Simulation summary

According to r2SCAN+D3(BJ), zinc-blende GaN (space group F-43m) (+1.5% uniaxial strain along [001]) has a volume of 11.6 Å³ per atom. When unstrained GaN (P63mc) is measured, the volume is 11.52 Å³/atom (diffraction).
At the PBE level, NiCuZn2 (space group Pmmm) shows a volume of 12.5 Å³ per atom.
At the PBE level, orthorhombic tridymite (silica) (space group C2221) ([010] axis strained uniaxially by -4.5%) shows a volume of 15.5 Å³ per atom. Experiment gives unstrained SiO2 (C2221) a volume of 15.08 Å³/atom (diffraction).
At the PBEsol level, Ru2Ir2Co (space group R3m) shows a volume of 13.1 Å³ per atom.
At the r²SCAN level, W3CrN4 (space group C2/m) (under 10 GPa) shows a volume of 9.5 Å³ per atom.
At the PBE level, TlInSeTe (space group Ima2) (-2% biaxial strain in the (010) plane) shows a volume of 32.0 Å³ per atom.
According to MACE-MPA-0+D3(BJ) (machine-learned potential), β-gallium oxide has a volume of 10.7 Å³ per atom. Experimentally, Ga2O3 (C2/m) has a volume of 10.44 Å³/atom (273 K, diffraction).
According to PBEsol, WTeCrMoS12 (space group P4) has a volume of 25.6 Å³ per atom.
At the SevenNet-0 (machine-learned potential) level, NbWAl6 (space group P4/mmm) (under 16 GPa) shows a volume of 14.3 Å³ per atom.
At the PBE level, AgFeO2 (silver ferrite) (space group Cmcm) ([100] axis strained uniaxially by +1%) shows a volume of 12.7 Å³ per atom. As measured, unstrained AgFeO2 (R-3m) has a volume of 12.39 Å³/atom (diffraction).
According to Stillinger-Weber (force field), CdHg6Se2Te5 (space group R3m) has a volume of 32.1 Å³ per atom.
According to PBEsol, NiB (nickel monoboride) (space group P63/mmc) ((0001) in-plane biaxial strain of +2%) has a volume of 8.5 Å³ per atom. Experimentally, unstrained NiB (Cmcm) has a volume of 8.02 Å³/atom (diffraction).
According to PBE, NaCl-type indium phosphide has a volume of 21.2 Å³ per atom. Measurements on InP (F-43m) find a volume of 25.41 Å³/atom (diffraction).
At the PET-MAD-S 1.6 (machine-learned potential) level, YSc2InAs4 (space group I4/mmm) shows a volume of 22.5 Å³ per atom.
At the r²SCAN level, HfNb2Si6 (space group C222) shows a volume of 15.0 Å³ per atom.
At the SevenNet-0+D3(BJ) (machine-learned potential) level, HgCl (space group I4/mmm) (-2% biaxial strain in the (100) plane) shows a volume of 27.8 Å³ per atom. In the lab, unstrained HgCl (I4/mmm) shows a volume of 27.35 Å³/atom (diffraction).
According to PET-OMat-S (machine-learned potential), MnCoNi2 (space group Pmmm) (-1.2% uniaxial strain along [100]) has a volume of 11.3 Å³ per atom.
At the revPBE level, SbIn (space group C2/m) shows a volume of 29.3 Å³ per atom. In experiments on SbIn (F-43m), the volume is 33.85 Å³/atom (diffraction).
According to PBE, GaAlO3 (space group R3c) (-1% uniaxial strain along [0001]) has a volume of 9.3 Å³ per atom.
At the PBEsol level, HfMoSi (space group Pnma) shows a volume of 16.2 Å³ per atom.
At the PBE level, CsGeI2Br (space group Pmmm) ([100] axis strained uniaxially by +2%) shows a volume of 41.1 Å³ per atom.
According to GFN1-xTB (tight binding), SnSi4C5 (space group R3m) (-1.6% uniaxial strain along [0001]) has a volume of 11.5 Å³ per atom.
According to PBE+U, CaVPbO5 (space group C2/m) has a volume of 14.3 Å³ per atom.
At the r²SCAN level, LaLi (space group Pm-3m) shows a volume of 30.1 Å³ per atom.